Computed values

Within DFT-LDA, Li2PbSe3 (Imm2) is found to have a calculated smallest direct gap of 0.560 eV.
Within r²SCAN+rVV10, Ti3Mo2Si2C7 (R3m) is found to have a ΔH<sub>f</sub> of 0.0 eV per atom.
Zn2OS (I-42d) was studied in DFT-LDA, where its m<sub>e</sub>* equals 0.14 mₑ.
Within sX-LDA, gamma-N<sub>4</sub>Si<sub>3</sub> (Fd-3m) (+3% equibiaxial strain in (111), other strain components zero) is found to have a calculated energy band gap of 3.9 eV. As measured, unstrained N4Si3 (cubic spinel, Fd-3m) has a band gap of 4.8 eV (powder, soft X-ray absorption and emission spectroscopy).
Within HSE06 hybrid DFT, Hg<sub>2</sub>Pb<sub>4</sub>SSe<sub>4</sub>Te (Cm) is found to have a calculated energy band gap of 0.6 eV.
Within MACE-MPA-0 (machine-learned potential), Cu2In2STe3 (C2) is found to have a Voigt–Reuss–Hill shear modulus of 18.55 GPa, an isotropic Young's modulus in the Voigt–Reuss–Hill (VRH) scheme of 49.23 GPa, a polycrystalline Poisson's ratio ν (Hill average) of 0.327, an aggregate compressional wave velocity V<sub>P</sub> of 3.598 km s⁻¹, a polycrystalline transverse sound velocity of 1.825 km s⁻¹ and a θ<sub>D</sub> from the mean sound velocity of 198.8 K.
Within HSE06 hybrid DFT, LuMgNi<sub>2</sub>P<sub>2</sub> (P-3m1) is found to have a volume per atom of 15 A^3/atom.
Ag<sub>2</sub>Au<sub>3</sub> (C2/m) (at p = 4 GPa) was studied in r2SCAN meta-GGA, where its maximum distance from Ag to its first-shell neighbors equals 2.892 Å and its relative volume change equals -2.771 %.